DFT results

When CsKCd2AsP (C2/m) is calculated with r²SCAN+D3(BJ)-ATM, the cell volume per atom is 31 Å3/atom.
When NiMg2O3 (Immm, no. 71) (uniaxial strain ε = -0.5% along [100]) is calculated with MACE-MPA-0 (machine-learned potential), the cell volume per atom is 10 Å3/atom.
We ran r²SCAN+SOC on tin ditelluride (Pnnm, no. 58) and found that its cell volume per atom is 36 Å3/atom.
When bismuth(III) telluride (R3m, no. 160) is calculated with rVV10, the cell volume per atom is 37 Å3/atom. Measurements on Bi2Te3 (R-3m) find a volume of 33.87 Å³/atom (diffraction).
When ordered Si0.5Ge0.5 (P-3m1, no. 164) (-1.5% biaxial strain parallel to (0001)) is calculated with BEEF-vdW, the cell volume per atom is 21 Å3/atom.
When ZrHfCGe (P-6m2, no. 187) is calculated with DFT (PBEsol), the cell volume per atom is 16 Å3/atom.
We ran hybrid DFT (HSE06) on CuAgRuTa (Pmmm, no. 47) and found that its cell volume per atom is 15 Å3/atom.
We ran rMS-RPBEl on BAl3N2As2 (P3m1, no. 156) and found that its cell volume per atom is 15 Å3/atom.
When Al3AsSb2 (Imm2, no. 44) (under an applied pressure of 1.5 GPa) is calculated with DFT (PBEsol), the cell volume per atom is 26 Å3/atom.
When PdSrH4 (Immm, no. 71) is calculated with r²SCAN+D3(BJ), the cell volume per atom is 12 Å3/atom.
When TeBr3 (Cm, no. 8) (under an applied pressure of 0.5 GPa) is calculated with rVV10, the cell volume per atom is 33 Å3/atom.
When GaAlP2 (C2/m) (at 2 GPa) is calculated with r²SCAN+D3(BJ), the cell volume per atom is 20 Å3/atom.
When LuScTi4Co6 (I4/mmm) is calculated with DFT (PBEsol), the cell volume per atom is 14 Å3/atom.
When In3Ga2As4Sb (R3m) (+1% biaxial strain in the (0001) plane) is calculated with hybrid DFT (HSE06), the cell volume per atom is 28 Å3/atom.
We ran DFT (PBEsol) on InSn3 (I4/mmm) and found that its cell volume per atom is 26 Å3/atom.
When Sc2SiTe (R-3m, no. 166) (-1% biaxial strain parallel to (10-10)) is calculated with DFT (r2SCAN), the cell volume per atom is 23 Å3/atom.
We ran DFT (PBEsol) on In4Sn4BiSb3 (P-43m) and found that its cell volume per atom is 32 Å3/atom.
We ran MACE-MPA-0 (machine-learned potential) on VSc2C2 (C2/c, no. 15) and found that its cell volume per atom is 14 Å3/atom.
When Zr2N (P4_2/mnm, no. 136) is calculated with OFR2, the cell volume per atom is 16 Å3/atom.
We ran HISS on Al2In3Sb3As2 (R3m, no. 160) (under an applied pressure of 1.5 GPa) and found that its cell volume per atom is 29 Å3/atom.
When MoWSiGe3 (Cm, no. 8) (uniaxial strain ε = -1% along [100]) is calculated with hybrid DFT (HSE06), the cell volume per atom is 14 Å3/atom.
When SiMoO5 (C2/c) is calculated with hybrid DFT (HSE06), the cell volume per atom is 13 Å3/atom.
When Mg2BaO3 (Immm, no. 71) (-0.8% biaxial strain parallel to (100)) is calculated with rigid-ion Morse (force field), the cell volume per atom is 13 Å3/atom.
We ran optB88-vdW on GaBNAs (Amm2, no. 38) and found that its cell volume per atom is 17 Å3/atom.
We ran DFT (r2SCAN) on dinickel boride (I4/mcm, no. 140) (under an applied pressure of 6 GPa) and found that its cell volume per atom is 8 Å3/atom. As measured, Ni2B (I4/mcm) at ambient pressure has a volume of 8.82 Å³/atom (diffraction).
When ZnCdMg2S4 (R3m, no. 160) is calculated with PET-OMAD-S (machine-learned potential), the cell volume per atom is 18 Å3/atom.
When YNbO4 (C2/m) is calculated with DFT (PBEsol), the cell volume per atom is 15 Å3/atom. Experimentally, YNbO4 (C2/c) has a volume of 12.22 Å³/atom (diffraction).
When HgAu2SiSe2Te2 (Fmm2, no. 42) is calculated with DFT (PBEsol), the cell volume per atom is 28 Å3/atom.
We ran vdW-DF3-opt2 on Cu3Se2 (R32, no. 155) and found that its cell volume per atom is 17 Å3/atom. Measurements on Cu3Se2 (P-421m) find a volume of 17.56 Å³/atom (diffraction).
When strontium metaphosphate (P-31m, no. 162) is calculated with DFT (PBEsol), the cell volume per atom is 11 Å3/atom. Experimentally, SrP2O6 (P21/c) has a volume of 13.76 Å³/atom (diffraction).
We ran r²SCAN+SOC on InPtZr6 (Pm-3, no. 200) and found that its cell volume per atom is 21 Å3/atom.
We ran hybrid DFT (HSE06) on Al5P2AsN2 (I-4m2, no. 119) (under an applied pressure of 6 GPa) and found that its cell volume per atom is 15 Å3/atom.